| compound | space group | system | theory | remark | result | measured |
|---|---|---|---|---|---|---|
| Mg2NF | I41/amd | at 20 GPa | OFR2 | - | volume 9.4 Å³/atom | Mg2NF (I41/amd) at ambient pressure: volume = 11.00 Å³/atom (diffraction) |
| MgZnO2 | P-4m2, #115 | pressurized to 10 GPa | DD-r2SCANH | - | computed Eg^dir 5.175 eV | MgZnO2 (alloy, P63mc): band gap = 4.5 eV (film) |
| CsKAg2Te2 | P-3m1, #164 | same cell size and shape as CsKNa2Te2 | DFT-PBEsol | - | softest optical mode frequency at q = 0 (negative if unstable) 23.15 1/cm | - |
| Sr2MgTeO6 | C2/m, #12 | - | HSE06+BSE | - | n(589 nm) with excitonic effects 1.979 | - |
| Li3YSc2S3Te3 | P31m, #157 | +0.8% equibiaxial strain in (10-10) | DFT (r2SCAN) | - | softest optical mode frequency at q = 0 (negative if unstable) 69.26 1/cm | - |
| Sc2GaP | R-3m | - | DFT-PBEsol | - | electrical resistivity at 300 K 33.5 μΩ·cm | - |
| CaLaCuGa | F-43m, #216 | - | HSEsol | - | density of states N(E) averaged over approximately EF ± 0.2 eV 0.556 states/eV per atom; mean Fermi speed 4.946 10⁵ m/s; shear modulus (VRH average) 27.41 GPa; E_Hill 69.85 GPa; elastic stiffness constant C11 76.20 GPa; elastic stiffness constant C12 39.25 GPa | - |
| Ta2RhPd | P4/mmm | - | DFT-PBEsol | - | ⟨ρλ⟩ (orientational average) 7.017 10⁻¹⁶ Ω m²; bulk resistivity × MFP, basal plane 6.730 10⁻¹⁶ Ω m²; (ρλ)_c 7.671 10⁻¹⁶ Ω m²; Poisson's ratio (Voigt–Reuss–Hill average) 0.332; longitudinal wave velocity of the polycrystalline aggregate 4.895 km/s; vt (polycrystal) 2.453 km/s | - |
| Rb2KTlBr4 | P2/m, #10 | - | DFT-PBEsol | - | electron effective mass m* 0.55 m_e | - |
| Mo2TiS3Se3 | R3, #146 | - | r2SCAN+rVV10 | - | computed electronic band gap 0.00 eV | - |
| MgZnS2 | R3m | -4.5% biaxial strain in the (0001) plane, other dimensions held | TASK | - | computed Eg^dir 4.539 eV | - |
| HfTiTe4 | P2/m, #10 | pressurized to 6 GPa | optB88-vdW | - | computed electronic band gap 0.00 eV | - |
| Ca2ScTaO6 | I4/m, #87 | - | DFT-PBEsol | - | volume 12.2 Å³/atom | - |
| LaSeF | P-6m2 | - | hybrid DFT (HSE06) | - | computed electronic band gap 2.20 eV | LaSeF (P4/nmm): band gap = 2.3 eV (powder, diffuse reflectance) |
| Hf2MoIn | P4/mmm | - | WC | without LO-TO splitting | ω_max(Γ) 193 1/cm | - |
| Li2RaPbSe4 | I-42m, #121 | same cell size and shape as Li2RaGeSe4 | DFT-PBEsol | without LO-TO splitting | ω_max(Γ) 342 1/cm | - |
| InGa3Al2As6 | P3m1, #156 | - | DFT (r2SCAN) | - | computed Eg^dir 0.678 eV | - |
| AlInN2 | Pmn21 | - | SCAN+rVV10 | - | volume 12.6 Å³/atom | - |
| KLi4CuO2Se | P4/mmm | - | vdW-DF3-opt1 | - | electron effective mass m* 0.85 m_e | - |
| ZrGeO4 | Cmmm, #65 | - | mBJ | - | electron effective mass m* 0.50 m_e | - |
| In3GaPSb3 | R3m, #160 | pressurized to 1 GPa | DFT (r2SCAN) | without LO-TO splitting | ω_max(Γ) 308 1/cm | - |
| HfRhBi | F-43m | - | DFT-PBEsol | - | K0 140 GPa | - |
| In4Al2AsPSb4 | C2, #5 | - | DFT-PBEsol | - | K0 51 GPa | - |
| Al3B2As5 | Imm2, #44 | same cell size and shape as Al3B2P5 | r2SCANh | - | computed Eg^dir 0.949 eV | - |